Computed values

When CsCdAs (C2/m) is calculated with r²SCAN+D3(BJ) (remark: doubtful), the average ε∞ is 7.233 and the isotropically averaged refractive index n(λ → ∞) is 2.689.
We ran rigid-ion Morse (force field) on Ba₂Sc₂O₅ (#123) and found that its average volume per atom is 15.9 Å^3/atom.
We ran optPBE-vdW on Ba₄AuZn (#123) and found that its ΔEf is -0.39 eV atom⁻¹.
We ran PBEsol on Ba₂SrCdS₄ (#10) and found that its B0 is 53 GPa.
When Zr2PtPdSi2 (Pmn21) is calculated with PBEsol, the ΔEf is -1.17 eV atom⁻¹.
When moganite (SiO2) (C2/c) (+1% biaxial strain in the (010) plane) is calculated with non-SCC DFTB (tight binding), the average volume per atom is 12.9 Å^3/atom. In the lab, unstrained SiO2 (C2/c) shows a volume of 12.67 Å³/atom (298 K, diffraction).
We ran PET-OMat-S (machine-learned potential) on LiCuInAlSe₄ (#82) and found that its θD from elastic constants is 244.4 K.
When InAl₂NP₂ (#44) (under 8 GPa pressure) is calculated with HSE06, the calculated band gap is 2.05 eV.
We ran HSE06 on cesium hexachloroniobate(V) (#148) (under 4 GPa pressure) and found that its wavenumber of the lowest-lying optical phonon at the Brillouin zone centre (negative if imaginary) is 65.04 cm^-1.
We ran PBEsol on Li2CaCl2Br2 (Cmmm) and found that its polycrystalline transverse sound velocity is 1.790 km s⁻¹ and its θD from elastic constants is 209.4 K.
We ran HSE06 on MgScCu₄ (#216) and found that its mean density of states in a window of roughly ±0.4 eV centred on EF is 0.397 states/eV per atom.
When YSc₃C₂ (#166) is calculated with PBEsol, the mean density of states in a window of roughly ±0.4 eV centred on EF is 0.797 states/eV per atom, the Hill shear modulus is 36.81 GPa, the VRH-averaged elastic modulus E is 94.89 GPa, the C11 is 182.0 GPa, the C12 is 60.65 GPa and the C13 is 25.86 GPa.
We ran PET-OMat-S (machine-learned potential) on ScBiSe (#129) and found that its max. Γ phonon freq. (computed cell) is 221.4 cm^-1.
We ran LDA on Mo₃Rh₂Cu₃ (#38) and found that its mean density of states in a window of roughly ±0.2 eV centred on EF is 1.074 states/eV per atom.
When Sc₆CoNi₃Zn₂ (#107) ((001) plane strained biaxially by -0.8%) is calculated with MACE-MPA-0 (machine-learned potential) (remark: without LO-TO splitting), the highest optical phonon frequency at Γ is 217 cm^-1.
We ran SevenNet-l3i5 (machine-learned potential) on Cu3InC (Pm-3m) (remark: without LO-TO splitting) and found that its highest optical phonon frequency at Γ is 601 cm^-1.
When In₂NbVO₈ (#3) is calculated with r²SCAN, the electron effective mass is 2.32 m₀.
When Sc₆As₂PS₃ (#12) is calculated with HSE06, the average volume per atom is 18.7 Å^3/atom.
When MgZnO₂ (#65) ((001) plane strained biaxially by +0.75%) is calculated with rigid-ion Morse (force field), the ΔE vs. the undeformed cell is 0.415 meV/atom and the ⟨σ∥⟩ (tension positive) is 0.747 GPa.
When Au₂HgGeTe₄ (#121) (fixed Au₂HgSiTe₄ cell) is calculated with PBEsol, the mean density of states in a window of roughly ±0.2 eV centred on EF is 0.155 states/eV per atom.
When YMn₂Si₂ (#69) is calculated with MACE-MPA-0 (machine-learned potential), the average volume per atom is 15.8 Å^3/atom.
When indium tantalate (#65) is calculated with LDA, the calculated minimum direct band gap is 2.438 eV.
When Cu₃GaS₄ (#121) is calculated with HSE06, the calculated band gap is 0.00 eV.
We ran r²SCAN+rVV10 on Lu₃AgO₆ (#2) and found that its electron effective mass is 1.32 m₀.